Fe3Pb (P63/mmc) was studied in SevenNet-0 (machine-learned potential), where its lowest optical phonon frequency at Γ (imaginary shown as negative) equals 62.19 cm⁻¹.
RuCoNi2Si8 (R-3m) (at 9 GPa) was studied in HSE06 hybrid DFT, where its theoretical Eg equals 0.0 eV.
Within HSE06 hybrid DFT, Sc3Ir2Cd3 (P-62m) is found to have an E_form of -0.7 eV per atom.
Within vdW-DF-cx, thortveitite (scandium disilicate) (at 3 GPa) is found to have a mean atomic volume of 11 Å³/atom. When Sc2Si2O7 (C2/m) at ambient pressure is measured, the volume is 11.47 Å³/atom (diffraction).
PbMg2As2O8 (R-3) was studied in HSE06 hybrid DFT, where its theoretical smallest direct gap equals 5.646 eV.
Within r2SCAN meta-GGA, trinickel phosphide (Ni3P) (I-4) (-2.4% uniaxial strain along [001]) is found to have an electronic DOS in a window of about ±0.4 eV centered on the Fermi energy of 0.620 states/eV per atom, an E(ε) − E(0) of 3.340 meV atom⁻¹ and a σ_uniaxial (tensile > 0) of -4.115 GPa.
Ta2Sn (P63/mmc) was studied in r2SCAN meta-GGA, where its mean atomic volume equals 19 Å³/atom.
Within PET-OMAD-S (machine-learned potential), La2CuSn6 (Amm2) (+1% biaxial strain in the (001) plane) is found to have an E(ε) − E(0) of 1.823 meV atom⁻¹ and a mean in-plane stress σ∥ (positive = tensile) of 1.054 GPa.
CoNiGa2 (P4/mmm) (P4/mmm order with 33% unlike pairs) was studied in r2SCAN meta-GGA (remark: doubtful: the cells may be in different spin or electronic states, so their differences needn't come from the stated change), where its electronic DOS in a window of about ±0.4 eV centered on the Fermi energy equals 0.447 states/eV per atom and its configurational energy relative to the ordered P4/mmm structure containing 11% unlike pairs equals 13.91 meV atom⁻¹.
V2WO8 (Cmm2) (-1% biaxial strain in the (001) plane) was studied in LAK, where its theoretical smallest direct gap equals 1.982 eV.
LiSr2AgP2 (Amm2) was studied in PET-OMat-S (machine-learned potential), where its isotropic shear modulus μ (Hill approximation) equals 35.83 GPa, its VRH Young's modulus equals 86.29 GPa, its highest phonon frequency at q = 0 for the cell used in the calculation equals 431.1 cm⁻¹, its energy relative to the P-6m2 ordering equals -0.152 meV atom⁻¹, its Poisson's ratio from the Hill-averaged bulk and shear moduli equals 0.204 and its longitudinal wave speed cL in a polycrystal equals 4.777 km/s.
MgCd3SeSTe2 (Cm) was studied in BLYP (remark: doubtful: it includes the strain energy of another functional's geometry), where its E_form equals -0.8 eV per atom.
Within r2SCAN meta-GGA, Sc3O (R-3c) is found to have a cell parameter a of 5.653 angstrom, a c-axis lattice parameter of 15.52 angstrom, a density ρ of 3.501 g cm⁻³ and a ⟨dNN⟩ of 2.249 angstrom.
Within PBEsol+SOC, Mn2CoS2O4 (Cm) is found to have a theoretical Eg of 0.0 eV.
Within DFT (PBEsol), lithium aluminum oxide (LiAlO2) (R3m) is found to have a density ρ of 2.711 g cm⁻³, a ⟨dNN⟩ of 1.772 angstrom, a cell parameter a of 3.020 angstrom, a c-axis lattice parameter of 15.33 angstrom and a ⟨d⟩ from the Li site to its 4 NNs of 1.927 angstrom. As measured, LiAlO2 (phase not stated) has a density of 2.55 g/cm³.
Within PET-OMAD-S (machine-learned potential), InAl5As4Bi2 (P3m1) is found to have an isotropic shear modulus μ (Hill approximation) of 22.36 GPa, a VRH Young's modulus of 58.93 GPa, a second-order elastic constant C11 of 80.97 GPa, a second-order elastic constant C12 of 40.62 GPa, a second-order elastic constant C13 of 34.42 GPa and a second-order elastic constant C33 of 107.1 GPa.
ZrTaSTe3 (P3m1) (-1.5% biaxial strain in the (0001) plane) was studied in rVV10 (remark: doubtful), where its E(ε) − E(0) equals 3.604 meV atom⁻¹.
InB3N3Sb (P3m1) was studied in rMS-RPBEl, where its electronic DOS in a window of about ±0.2 eV centered on the Fermi energy equals 0.091 states/eV per atom.
ordered AlP0.25As0.75 (Amm2) was studied in r2SCAN meta-GGA, where its theoretical smallest direct gap equals 1.762 eV.
Within DFT (PBEsol), Y2Ni3ZnGe4 (P-4m2) is found to have a mean atomic volume of 16 Å³/atom.
Within PET-OMAD-S (machine-learned potential), PdGeTe4 (P2/m) (remark: doubtful: it includes the strain energy of another functional's geometry) is found to have an E_form of -0.1 eV per atom.
UHg2 (P6/mmm) (+1.2% biaxial strain in the (0001) plane) was studied in r2SCAN meta-GGA, where its mean atomic volume equals 24 Å³/atom. In experiments on unstrained UHg2 (P6/mmm), the volume is 23.00 Å³/atom (diffraction).
CsCl-type CuSc was studied in DFT (PBEsol), where its mean atomic volume equals 17 Å³/atom. In the lab, it shows a volume of 17.26 Å³/atom (diffraction).
cubic Mn3Ga (Fm-3m) (+3% biaxial strain in the (111) plane, other dimensions held) was studied in r²SCAN-L, where its electronic DOS in a window of about ±0.2 eV centered on the Fermi energy equals 0.598 states/eV per atom, its mean magnitude of the group velocity on the Fermi surface equals 2.296 10⁵ m/s and its max. atomic spin moment ms equals 3.277 μB. Measurements on unstrained Mn3Ga (I4/mmm) find an ordered moment of 3 μB (powder, for Mn, neutron diffraction).
RhCu2Al4 (Cmmm) (+2% biaxial strain in the (001) plane, other dimensions held) was studied in optB86b-vdW, where its electronic DOS in a window of about ±0.2 eV centered on the Fermi energy equals 0.248 states/eV per atom.
Within LDA+U, H6VO3F3 (R3m) is found to have a mh* (harmonic average over directions) of 4.746 m₀ and a max. atomic spin moment ms of 1.850 μB.
Within r2SCAN meta-GGA, KInPo (P21/m) (remark: without LO-TO splitting) is found to have an ω_max(Γ) of 173 cm⁻¹.
AgGaTe2 (P-4m2) was studied in optB86b-vdW, where its mean atomic volume equals 31 Å³/atom. Experimentally, AgGaTe2 (I-42d) has a volume of 29.51 Å³/atom (diffraction).
Within MACE-MPA-0 (machine-learned potential), LaPt4Al2 (I4/mmm) is found to have a second-order elastic constant C44 of 23.06 GPa, a Poisson's ratio from the Hill-averaged bulk and shear moduli of 0.404, a longitudinal wave speed cL in a polycrystal of 3.685 km/s, a speed of sound (shear waves, polycrystal) of 1.478 km/s and a Debye temperature from elastic wave velocities of 190.8 K.
Fe8Rh3Pt2Ni3 (Amm2) was studied in DFT (PBEsol), where its electronic DOS in a window of about ±0.4 eV centered on the Fermi energy equals 1.075 states/eV per atom, its spin polarization near the Fermi level equals -9.53 % and its max. atomic spin moment ms equals 2.722 μB.
Cd5BeS5Te (P3m1) was studied in DFT (PBEsol), where its isotropic shear modulus μ (Hill approximation) equals 8.94 GPa, its VRH Young's modulus equals 25.52 GPa, its second-order elastic constant C11 equals 63.13 GPa, its second-order elastic constant C12 equals 56.27 GPa, its second-order elastic constant C13 equals 45.45 GPa and its second-order elastic constant C33 equals 111.4 GPa.
Within r2SCAN meta-GGA, NbW2Al (I41/amd) is found to have a mean atomic volume of 16 Å³/atom.